| compound | space group | case | method | result | measured |
|---|---|---|---|---|---|
| Ti2Mo5 | I4/mmm, #139 | - | r2SCAN+SOC | D(E) averaged from about 0.2 eV below to about 0.2 eV above E_F 0.781 states/eV per atom | - |
| Al2SiO5 | Pnnm, #58 | - | SCAN | calculated minimum direct band gap 5.613 eV | band gap = 9.2 eV (andalusite, 300 K, normal-incidence specular reflectance) |
| ReSTe | F-43m, #216 | under uniaxial strain of +1.5% in the [110] direction | PBEsol | average volume per atom 21.2 Å³/atom | unstrained ReSTe (F-43m): volume = 21.19 Å³/atom (diffraction) |
| Nb3W3Mo2 | Cmm2, #35 | under uniaxial strain of +1% in the [100] direction | HSE06 | D(E) averaged from about 0.2 eV below to about 0.2 eV above E_F 0.490 states/eV per atom | - |